| Formula | Space group | Case | measured | Theory | Result |
|---|---|---|---|---|---|
| Ga₂AlP₃ | Cc | - | - | PBEsol | V/N 20.2 Å3/atom |
| BaCr₂P₂O₁₀ | Fddd | - | - | PBE+U | unit-cell parameter a 7.407 Å; b 11.97 Å; unit-cell parameter c 16.39 Å |
| TiPdGe | P-62m | -1% uniaxial strain along [11-20] | unstrained TiPdGe (P-62m): volume 15.52 Å³/atom (293 K, diffraction) | PBEsol | V/N 15.2 Å3/atom |
| Zr₂CN | C2/m | -0.8% uniaxial strain along [010] | - | LDA | V/N 12.0 Å3/atom |